Simulation summary

Within r2SCAN+SOC, ZrSnGe2 (space group P-4m2, tetragonal) is found to have a calculated bandgap energy of 0.00 eV.
TiHf2N3 (space group P-3m1, trigonal) (biaxial ε∥ = -3%, (0001) plane) was studied in PBEsol, where its out-of-plane strain normal to (0001) equals 2.652 %.
Zr2CN (space group R-3m, rhombohedral) was studied in MACE-MPA-0 (machine-learned potential), where its atomic volume equals 12.7 Å3/atom.
Within HSE06, cubic perovskite lead metastannate (space group Pm-3m, cubic) is found to have a calculated direct band gap of 3.799 eV. Experimentally, PbSnO3 (Fd-3m) has a band gap of 2.8 eV (powder, UV-vis diffuse reflectance).